First-principles data

Formula	Symmetry	Case	Functional	Result	measured
Ge2Si	P-3m1	-	r2SCAN	lattice constant a 3.953 Å; lattice constant c 9.677 Å; density 4.396 g/cm³; mean distance to the nearest neighbour 2.412 Å	-
SrIn2O4	P21/m	-	PBEsol	lattice constant a 6.266 Å; lattice constant b 4.296 Å; lattice constant c 7.760 Å; density 6.178 g/cm³; mean distance to the nearest neighbour 2.209 Å; β of the conventional cell 101.1 °	-
ordered Ta2.5Nb0.5C2	P4/m	6 GPa	r2SCAN	lattice constant a 6.146 Å; lattice constant c 3.125 Å; density 14.71 g/cm³; mean distance to the nearest neighbour 2.308 Å; shortest distance from C to its first shell of neighbours 2.299 Å; longest distance from C to its first shell of neighbours 2.601 Å	-
L12 TiIr3	Pm-3m	-	r2SCAN	lattice constant a 3.851 Å; density 18.16 g/cm³; mean distance to the nearest neighbour 2.723 Å; shortest distance from Ti to its first shell of neighbours 2.723 Å; longest distance from Ti to its first shell of neighbours 2.723 Å	a = 3.858 Å (diffraction)
Ba2LaTaO6	R-3	-	HSE06	lattice constant a 6.141 Å; lattice constant c 14.79 Å; density 7.120 g/cm³; mean distance to the nearest neighbour 2.179 Å; shortest distance from Ba to its first shell of neighbours 2.707 Å; longest distance from Ba to its first shell of neighbours 2.707 Å	-
Na3TeF	Pm-3m	-	r2SCAN	lattice constant a 4.658 Å; density 3.541 g/cm³; mean distance to the nearest neighbour 2.522 Å	a = 4.703 Å (powder, X-ray diffraction)
FrRbK2OBr2	I4mm	-	r2SCAN	lattice constant a 5.268 Å; lattice constant c 17.82 Å; density 3.776 g/cm³; mean distance to the nearest neighbour 2.921 Å; mean distance from K to its 2 nearest neighbours 2.634 Å	-
tetragonal perovskite SrHfO3	-	biaxial ε∥ = +1.5%, (110) plane	r2SCAN	lattice constant a 5.765 Å; lattice constant c 8.419 Å; density 7.459 g/cm³; mean distance to the nearest neighbour 2.196 Å; shortest distance from O to its first shell of neighbours 2.065 Å; longest distance from O to its first shell of neighbours 2.105 Å	unstrained SrHfO3 (perovskite): density = 7.74 g/cm³ (from unit-cell volume)